DFT results

r2SCAN meta-GGA run on zirconium monotelluride (ZrTe) [No. 187] finished: volume = 24 Å³/atom [expt.: volume = 23.68 Å³/atom (diffraction)]